| Crystal | Symmetry | Case | lab value | Theory | Result |
|---|---|---|---|---|---|
| SrNb2O6 | P4/mmm | +2.25% biaxial strain in the (001) plane | unstrained SrNb2O6 (P21/c): band gap 4.18 eV (powder, UV-vis diffuse reflectance absorption edge) | HSE06@PBE | calculated minimum direct band gap 4.013 eV |
| MoWO4 | P-3m1 | - | - | PET-MAD-S 1.6+D3(BJ) (machine-learned potential) | c44 9.57 GPa; ν_VRH 0.229 |
| Ta2O5 | C2/m | +1.6% uniaxial strain along [010], other dimensions held | unstrained Ta2O5 (Amm2): band gap 4.0 eV (powder, diffuse reflectance) | rev-vdW-DF2 | calculated minimum direct band gap 3.300 eV |
| MgCe | Pm-3m | +2.4% uniaxial deformation along [001], cell otherwise fixed | - | PW91 | mean magnitude of the group velocity on the Fermi surface 0.776 10⁵ m/s; strain energy per atom 2.333 meV per atom; stress along the uniaxial loading direction (positive for tension) 1.080 GPa |
| Ge2Si | C2/m | - | - | HSE06@PBE | calculated band gap 1.0 eV |
| baddeleyite-type HfO2 | - | -3% uniaxial deformation along [001], cell otherwise fixed | unstrained HfO2 (monoclinic, P21/c): smallest direct gap 5.61 eV (powder, 300 K, diffuse reflectance) | PBEsol | calculated minimum direct band gap 4.243 eV |
| AgInO | Cmme | - | - | PBE | V/N 21 Å^3/atom |
| CdBaSb2 | I4/mmm | ε_biax = -3% in the (001) plane | - | PET-OMAD-S (machine-learned potential) | V/N 30 Å^3/atom |
| NiMoSi | F-43m | - | - | LDA | net magnetic moment μ 0.0 μ_B/atom |
| MoS2 | - | nanosheet, uniaxial strain of +2% parallel to the shortest primitive vector, no Poisson relaxation | - | GFN1-xTB (tight binding) | calculated minimum direct band gap 1.303 eV |
| SiO2 | C2 | - | SiO2 (P3221): volume 12.55 Å³/atom (diffraction) | PBE+D3(BJ) | V/N 17 Å^3/atom |
| HfZr3O8 | Pmm2 | uniaxial strain ∥ [001]: +3% | - | r2SCAN | strain energy per atom 7.845 meV per atom; stress along the uniaxial loading direction (positive for tension) 7.497 GPa |